Calculated properties

Br5 Fr1 K4 (Immm), +3.6% uniaxial strain along [010], other dimensions held; r²SCAN; mean distance to the closest neighbouring atom 3.325 Å; shortest Fr–neighbor distance in the first coordination shell 3.572 Å; longest Fr bond length in the first coordination shell 3.637 Å
Ca1 Mg1 S3 Sr1 (C2/c), on the lattice of SrCaMgSe3; evGW@r²SCAN; calculated direct gap Eg,dir 4.416 eV
CoNiCuSn2 (P3m1), +1% biaxial strain in the (11-20) plane; r²SCAN (remark: without LO-TO splitting); highest Γ-point phonon frequency 266 1/cm
Br5 Ga1 K4 (I4); PBEsol; elastic Debye temperature θD 163.4 K
Al2 As1 In2 P1 Sb2 (Cm), -1% uniaxial strain along [100]; HSE06; longest In bond length in the first coordination shell 2.801 Å; mean transverse strain ε_trans 0.236 %
Au5InF8 (I-4), on the lattice of Ag5InF8; PBEsol; lowest q = 0 optical phonon frequency ν_opt (minus sign if imaginary) 22.93 1/cm
LuNa2GaS4 (I-4); r²SCAN; ε(0) 6.8
Be1 O1 (I4/m), +3% biaxial strain in the (001) plane; r²SCAN; calculated band gap Eg 6.74 eV; vs measured: unstrained Be1 O1 (P63mc): band gap = 10.5 eV
SrMg2Zn2 (I4/mmm); HSE06; calculated band gap Eg 0.00 eV
Al2 As1 In2 Sb3 (C2); EV93; hole conductivity effective mass (directional harmonic mean) 0.140 m0
Ge3 Se6 Sn2 (C2); WC; average volume per atom 25.0 Å3/atom
NaCaAsO4 (I-4); PBEsol; bulk modulus K 38 GPa
Au1 Pt1 Y2 (P4/mmm); PET-OMat-S (machine-learned potential); stiffness matrix element C44 33.80 GPa; Poisson's ratio (Voigt–Reuss–Hill average) 0.360; longitudinal wave speed cL in a polycrystal 3.518 km/s; vt (polycrystal) 1.646 km/s; elastic Debye temperature θD 195.8 K
Ba1 O3 Pb2 (C2/c); PBEsol; average volume per atom 21.1 Å3/atom
Ag2 Sn1 Te3 (Imm2); PBEsol; average volume per atom 32.4 Å3/atom
LaAuCo2 (R3m); SevenNet-0 (machine-learned potential) (remark: without LO-TO splitting); highest Γ-point phonon frequency 158 1/cm
Ba1 Ge1 O3 (R-3), +1% biaxial strain in the (11-20) plane; PBEsol; lowest q = 0 optical phonon frequency ν_opt (minus sign if imaginary) 88.53 1/cm; ⟨ε∞⟩ 4.211; zero-frequency electronic refractive index (directional average) 2.052; vs measured: unstrained Ba1 Ge1 O3 (hexagonal): refractive index = 1.726 (at 589 nm, greatest principal value)
Cu2 Ge1 O4 (Fddd), +2% biaxial strain in the (110) plane; HISS; calculated direct gap Eg,dir 4.880 eV; largest local spin magnetic moment μ_spin 0.791 Bohr magnetons; E_strain 4.933 meV/atom; average in-plane normal stress (+ tensile, − compressive) 3.627 GPa; vs measured: Cu2 Ge1 O4 (I41/amd): ordered moment = 0.89 μB (for Cu, roughly, at 2 K, by neutron diffraction, on a powder)
Al2 Ga1 In1 N4 (P-42m), -1% biaxial strain in the (001) plane; DSH; calculated band gap Eg 3.55 eV
C3 Si1 Ti1 V1 (P3m1), +2.4% shear strain between [11-20] and [1-100]; PBEsol; near-Fermi-level density of states (DOS, window half-width ≈ 0.2 eV) 0.430 states/eV per atom; E_strain 2.051 meV/atom; τ 2.425 GPa
Mg3Zn2STe4 (Cm); vdW-DF3-opt1; electron band mass 0.15 m0
Ga1 Pt1 Ta1 (F-43m), +1% uniaxial strain along [110]; r²SCAN; volumetric mass density 13.52 g cm⁻³; mean distance to the closest neighbouring atom 2.605 Å; shortest Pt–neighbor distance in the first coordination shell 2.605 Å; longest Pt bond length in the first coordination shell 2.616 Å; mean transverse strain ε_trans -0.305 %
Ru1 V2 (P4/mmm); SevenNet-l3i5 (machine-learned potential); G_Hill 46.56 GPa; Young's modulus (Voigt–Reuss–Hill average) 131.1 GPa; stiffness matrix element C11 311.0 GPa; stiffness matrix element C12 204.5 GPa; stiffness matrix element C13 197.3 GPa; stiffness matrix element C33 302.3 GPa
Cu2 Si1 (Cmcm); vdW-DF-cx; E_f -0.05 eV per atom
ilmenite NiTiO3, +4.5% uniaxial strain along [1-100]; PET-OMat-S (machine-learned potential) (remark: not the ground state); lowest q = 0 optical phonon frequency ν_opt (minus sign if imaginary) 172.3 1/cm
H6 Ir1 K1 Li1 Rb1 (F-43m); HSE06; lowest q = 0 optical phonon frequency ν_opt (minus sign if imaginary) -351.8 1/cm
LaZnSi (P-6m2), +2% biaxial strain in the (0001) plane; r²SCAN; near-Fermi-level density of states (DOS, window half-width ≈ 0.2 eV) 0.640 states/eV per atom; mean Fermi speed 3.539 10⁵ m/s; E_strain 10.38 meV/atom; average in-plane normal stress (+ tensile, − compressive) 3.577 GPa
wurtzite-kesterite Ag2ZnSnS4, +1.5% biaxial strain in the (001) plane; PET-MAD-S 1.6 (machine-learned potential); lowest q = 0 optical phonon frequency ν_opt (minus sign if imaginary) 29.70 1/cm
chalcopyrite CuGaS2 (I-42d), -1.5% biaxial strain in the (001) plane; HSE06; lattice parameter a 5.285 Å; c 10.71 Å; volumetric mass density 4.381 g cm⁻³; mean distance to the closest neighbouring atom 2.293 Å; shortest S–neighbor distance in the first coordination shell 2.287 Å; longest S bond length in the first coordination shell 2.311 Å; vs measured: unstrained CuGaS2 (chalcopyrite, I-42d): density = 4.29 g/cm³; unstrained CuGaS2 (I-42d): a = 5.347, c = 10.474 Å (diffraction)
Bi1 In2 Sb1 (P-4m2); PET-OMAD-S (machine-learned potential); bulk modulus K 36 GPa
Ga3 Hf1 O3 Zr5 (Cm); MACE-MPA-0 (machine-learned potential) (remark: doubtful: it relaxed to a cell whose proportions differ from the given one's by over 8%); E_f -1.43 eV per atom
Sn2VS3Se3 (P3m1), at 1 GPa; rVV10; near-Fermi-level density of states (DOS, window half-width ≈ 0.2 eV) 0.410 states/eV per atom; spin polarisation in the vicinity of the Fermi level 76.53 %; largest local spin magnetic moment μ_spin 1.329 Bohr magnetons